Calculated properties

revPBE predicts that Ni5Lu (No. 191) ((11-20) in-plane biaxial strain of -1.2%) has a DOS near EF (about ±0.2 eV) of 1.035 states/eV per atom, a spin polarization around the Fermi energy of -14.85 % and a max. atomic spin moment ms of 0.318 Bohr magnetons.
MACE-MPA-0 (machine-learned potential) gives lithium metathioborate (No. 160) a lowest zone-centre optic mode frequency (negative when imaginary) of 108.1 cm^-1.
DFT (PBEsol) predicts that Cs2Zn2Cl3Br3 (P-6m2) has a computed band gap of 3.4 eV.
r2SCAN meta-GGA predicts that TaSi3C4 (No. 156) (-1.5% uniaxial deformation along [11-20]) has an average volume per atom of 11 A^3/atom.
DFT (PBEsol) predicts that Ga3ScO6 (No. 8) has a cell length a of 12.54 Å, a cell length b of 3.109 Å, a unit-cell edge length c of 5.885 Å, a crystal density of 5.205 g cm⁻³, an average nearest-neighbor distance of 1.879 Å and a ∠(a, c) of the conventional cell of 103.2 deg.
GW (G0W0 from PBE) gives PtTiSi (No. 216) a computed lowest direct band-gap energy E_dir of 2.322 eV.
DFT (PBEsol) gives ordered Sn0.5Si0.5O2 (No. 216) an average volume per atom of 22 A^3/atom.
DFT (PBE) gives GeZrTi2O8 (No. 44) (constrained to the HfZrTi2O8 lattice) an average nearest-neighbor distance of 1.984 Å and an average Ge-site bond length (6 nearest neighbors) of 1.988 Å.
MACE-MPA-0 (machine-learned potential) predicts that LuCo2GeSi (I4mm) has a Voigt–Reuss–Hill shear modulus of 67.46 GPa, a Hill Young's modulus EH of 174.5 GPa, a C11 of 213.3 GPa, a C12 of 88.39 GPa, a C13 of 113.4 GPa and a C33 of 214.4 GPa.
SevenNet-0 (machine-learned potential) gives ordered Ba0.5Sr0.5ZrO3 (No. 38) ((001) in-plane biaxial strain of +0.5%) an average volume per atom of 15 A^3/atom.
RPBE gives ordered InP0.5As0.5 (No. 156) a Voigt–Reuss–Hill shear modulus of 26.40 GPa, a Hill Young's modulus EH of 67.08 GPa, a C11 of 86.74 GPa, a C12 of 34.12 GPa, a C13 of 24.31 GPa and a C33 of 99.82 GPa.
r2SCAN meta-GGA gives a 2D sheet of NbSSe (ε_biax = +1.5% in plane) a DOS near EF (about ±0.2 eV) of 0.918 states/eV per atom.
r2SCAN+rVV10 gives ordered SnW0.5Mo0.5S4 (No. 25) (+3% uniaxial deformation along [100]) a computed band gap of 0.0 eV.
PET-OMat-S (machine-learned potential) predicts that Ga2InBi3 (P-3m1) has a B0 of 41 GPa.
DFT (PBE) gives hexagonal cesium magnesium trichloride ((0001) in-plane biaxial strain of +1%) an ε⊥ (normal to the (0001) plane) of -0.141 %.
Experiment gives SiC (F-43m) a band gap of 2.3 eV. HSE06 hybrid DFT gives 3C-carborundum a computed band gap of 2.5 eV.
In the lab, unstrained La2O3 (Ia-3) shows a volume of 18.62 Å³/atom (diffraction). r2SCAN+D4 predicts that lanthanum(III) oxide (No. 164) ((10-10) in-plane biaxial strain of -1.2%) has an average volume per atom of 16 A^3/atom.
When GaAl3O6 (alloy, R-3c) is measured, the band gap is 7.88 eV (film, XPS energy-loss onset). DFT (PBE) predicts that GaAl3O6 (Cm) (-2% biaxial strain in the (100) plane) has a computed lowest direct band-gap energy E_dir of 4.005 eV.
SevenNet-0 (machine-learned potential) gives Al3BSb4 (No. 215) (under uniaxial strain of -3% in the [001] direction, other dimensions fixed) an elastic strain energy of 4.931 meV/atom and a stress along the uniaxial loading direction (positive for tension) of -2.043 GPa.
r2SCAN meta-GGA gives SnMg (No. 166) an average volume per atom of 24 A^3/atom.
PBE+D3(BJ) gives VAlAs2I2 (No. 8) (-4.5% uniaxial deformation along [010]) a DOS near EF (about ±0.2 eV) of 0.439 states/eV per atom, a spin polarization around the Fermi energy of 8.65 %, a max. atomic spin moment ms of 0.725 Bohr magnetons, an elastic strain energy of 14.01 meV/atom and a stress along the uniaxial loading direction (positive for tension) of -3.566 GPa.
DFT (PBE) gives Li3Ba4Co2P6 (Cmcm) a computed band gap on the k-point mesh, which may exceed the true gap (0 if below 0.1 eV) of 0.00 eV.
DFT (PBEsol) gives Ni2Co5Fe7 (No. 10) (+2% uniaxial deformation along [001]) a DOS near EF (about ±0.4 eV) of 0.890 states/eV per atom, a spin polarization around the Fermi energy of -63.44 %, a max. atomic spin moment ms of 2.684 Bohr magnetons, an elastic strain energy of 1.049 meV/atom and a stress along the uniaxial loading direction (positive for tension) of 1.585 GPa.
SevenNet-0 (machine-learned potential) predicts that Ni8GeSi7 (Pm) has a lowest zone-centre optic mode frequency (negative when imaginary) of 72.74 cm^-1.
r2SCAN meta-GGA predicts that Ga5In5CoLa2 (No. 119) ((100) in-plane biaxial strain of +0.5%) has an average volume per atom of 23 A^3/atom.
PBE+U gives Co2CaGe2O8 (No. 9) an average volume per atom of 15 A^3/atom.
In experiments on unstrained CuI (γ, F-43m), the hole mass is 1.4 m_e. GFN1-xTB (tight binding) gives γ-cuprous iodide (No. 216) ((111) in-plane biaxial strain of +2%) a harmonic mean of the directional hole effective masses of 0.908 m_e, an elastic strain energy of 6.629 meV/atom and an average in-plane normal stress (+ tensile, − compressive) of 1.765 GPa.
GFN1-xTB (tight binding) predicts that Al5NP4 (No. 44) has a Voigt–Reuss–Hill shear modulus of 37.57 GPa and a Hill Young's modulus EH of 95.95 GPa.
DFT (PBE) predicts that FeMn2CGa (No. 123) has a computed band gap of 0.0 eV.
DFT (PBE) gives ordered Mg0.5Cd0.5Se0.75Te0.25 (No. 25) a computed lowest direct band-gap energy E_dir of 1.021 eV.
DFT (PBE) gives AgNa7O4 (R-3m) (remark: doubtful: it includes the strain energy of another functional's geometry) a formation energy from the elements of -0.9 eV/atom.
r2SCAN+rVV10 gives PtTaSe4 (No. 10) a DOS near EF (about ±0.2 eV) of 0.556 states/eV per atom.